At the GGA-PBEsol level, TiHfO4 (P2_1/c, monoclinic) (+2% uniaxial strain along [100], other dimensions held) shows a calculated band gap of 2.18 eV. As measured, TiHfO4 (orthorhombic, Pbcn) has an optical gap of 3.42 eV (nanostructure, nanocrystalline sputtered film, allowed indirect transition, optical transmission). At the GGA-PBEsol level, AlY2N3 (Immm, orthorhombic) shows a volume of 12.5 Å³/atom. According to r²SCAN, HfTi3Si3Ge (Pm) (remark: doubtful: it includes the strain energy of another functional's geometry) has an energy of formation of -0.75 eV/atom. According to GGA-PBEsol, Cu4ScY3 (Im-3m, cubic) (+3% biaxial strain in the (001) plane) (remark: doubtful) has an energy relative to the unstrained cell of 12.88 meV/atom. According to LDA, Al2WB2 (Imm2, orthorhombic) (remark: doubtful: it includes the strain energy of another functional's geometry) has an energy of formation of 0.11 eV/atom. According to r²SCAN, MoWGeSi3 (P4mm, tetragonal) (+2% biaxial strain in the (001) plane, other dimensions held) has a density of states within about 0.2 eV of the Fermi level of 0.086 states/eV per atom, an energy relative to the unstrained cell of 16.96 meV/atom and a mean in-plane stress, positive in tension of 9.473 GPa. According to HSE, cubic PbCsBr3 has a calculated smallest direct gap of 2.116 eV. According to GGA-PBEsol, 2H-AlN (+1% uniaxial strain along [1-100], other dimensions held) has an energy relative to the unstrained cell of 1.172 meV/atom and a uniaxial stress, positive in tension of 3.755 GPa. At the GGA-PBEsol level, a two-dimensional (2D) nanosheet of Bi2MnTe4 (+0.8% biaxial strain in its plane) shows an ionization energy of 4.73 eV. At the PET-OMat-S (machine-learned potential) level, TaSiC2 (P3m1, trigonal) (-0.5% biaxial strain in the (0001) plane) shows a volume of 12.3 Å³/atom. According to vdW-DF, SnGe2 (Pnnm, orthorhombic) has a calculated band gap of 0.00 eV. At the HSE level, ZnBe3O4 (Amm2, orthorhombic) shows a calculated smallest direct gap of 5.532 eV. According to r²SCAN, GaInAl2Se6 (P-3m1, trigonal) has a volume of 24.2 Å³/atom. According to BLYP+D3, rocksalt MgS (Fm-3m, cubic) (+3% biaxial strain in the (001) plane) has an energy relative to the unstrained cell of 14.58 meV/atom and a mean in-plane stress, positive in tension of 3.970 GPa. According to GGA-PBEsol, HgPbSSe (P3m1, trigonal) has a hole mass (harmonic mean over directions) of 0.516 m_e. According to HSE06@PBE, Tl2As2SnS6 (P-3) (-1.2% biaxial strain in the (0001) plane) has a calculated smallest direct gap of 1.899 eV. Experimentally, unstrained Tl2As2SnS6 (P-3) has a band gap of 1.68 eV (powder, diffuse reflectance). At the MACE-MPA-0 (machine-learned potential) level, orthorhombic ScLaO3 shows a lowest optical phonon at the zone centre (negative if imaginary) of 88.72 cm⁻¹. According to LDA, Al2GaIn2N5 (Cm, monoclinic) has an energy of formation of -0.91 eV/atom. According to GGA-PBEsol, Ru4GeSi3 (R3, rhombohedral) (+1.5% uniaxial strain along [0001], other dimensions held) has a calculated band gap of 0.16 eV. At the LDA level, Ti2ZrHf3N6 (P-1, triclinic) shows a density of states within about 0.4 eV of the Fermi level of 0.370 states/eV per atom. According to CHGNet 0.3.0 (machine-learned potential), Cr2NaK3O8 (P-3m1, trigonal) (+2% biaxial strain in the (10-10) plane) has an energy relative to the unstrained cell of -1.965 meV/atom and a mean in-plane stress, positive in tension of 0.019 GPa. According to r²SCAN, Ba2SnTiO6 (P4mm) (+4.5% shear strain between [001] and [100]) has a mean distance to the nearest neighbour of 2.134 Å, a shortest distance from Ti to its first shell of neighbours of 1.824 Å and a longest distance from Ti to its first shell of neighbours of 1.989 Å. According to GGA-PBE, TiZrPb2O6 (P4mm, tetragonal) (remark: without LO-TO splitting) has a top optical phonon of 741 cm-1. At the GGA-PBEsol level, B2 ZnAu (Pm-3m, cubic) shows a density of states within about 0.2 eV of the Fermi level of 0.233 states/eV per atom, a mean Fermi velocity of 15.22 10⁵ m/s, a Drude plasma energy (mean over directions) of 9.486 eV and a resistivity times mean free path, ρλ (mean over directions) of 8.159 10⁻¹⁶ Ω m².